Within PET-MAD-S 1.6+D3(BJ) (machine-learned potential), In7P2Sb5 in R3m is found to have an energy of formation of -0.20 eV per atom. Within HSE06, MoWBa2O8 in I-4 is found to have a volume of 16.9 Å³ per atom. Within LDA, Zn3SSe2 in I-4m2 is found to have a theoretical band gap of 1.42 eV. Within r2SCAN, Ga2InBP4 in R3m (cell parameters taken from InGa2BAs4) (remark: without LO-TO splitting) is found to have a top optical phonon of 660 cm⁻¹. Ir2SrSi2 in I4/mmm was studied in r2SCAN, where its resistivity at 300 K equals 15.2 μΩ cm. magnesium metagermanate (MgGeO3) in Pmma was studied in PET-OMat-S+D3(BJ) (machine-learned potential), where its volume equals 11.5 Å³ per atom. Experiment gives MgGeO3 (C2/c) a volume of 10.88 Å³/atom (293 K, diffraction). Within rev-vdW-DF2, AlInYLa in F-43m (cell parameters taken from LaYInZn) is found to have a lowest optical phonon at the zone centre (negative if imaginary) of 123.3 cm⁻¹. Zn4NiRh2 in I4/mmm was studied in PBEsol (remark: without LO-TO splitting), where its top optical phonon equals 301 cm⁻¹. Within r2SCAN, Al3PdSr in I4mm ([001]–[110] shear strain: +1.12%) is found to have a mean distance to the nearest neighbour of 2.687 Å, a shortest distance from Al to its first shell of neighbours of 2.537 Å and a longest distance from Al to its first shell of neighbours of 3.089 Å. Within vdW-DF, ZnPbRb2F6 in Fm-3m (pressure: 7.5 GPa) is found to have a volume of 16.8 Å³ per atom. Within r2SCAN, ZrInNaF6 in P312 is found to have a lowest optical phonon at the zone centre (negative if imaginary) of 48.89 cm⁻¹, a mean electronic relative permittivity of 2.365, a long-wavelength refractive index (mean over directions) of 1.538 and a birefringence (extraordinary less ordinary index) of 0.018. Within DD-RSH-CAM, Y2MgTe4 in R-3m is found to have a theoretical band gap of 2.08 eV. Within MEAM (force field), D022 VPt3 in I4/mmm (-0.75% uniaxial strain along [110]) is found to have an energy relative to the unstrained cell of 0.712 meV/atom and a uniaxial stress, positive in tension of -2.037 GPa. ε-tricobalt nitride was studied in rMS-RPBEl, where its volume equals 9.5 Å³ per atom. Zn3MgSi2O8 in Cm was studied in SevenNet-0+D3(BJ) (machine-learned potential), where its highest zone-centre vibration of the computed cell equals 815.5 cm⁻¹. Within PBEsol, RuWV4 in Cmmm is found to have a theoretical band gap of 0.00 eV.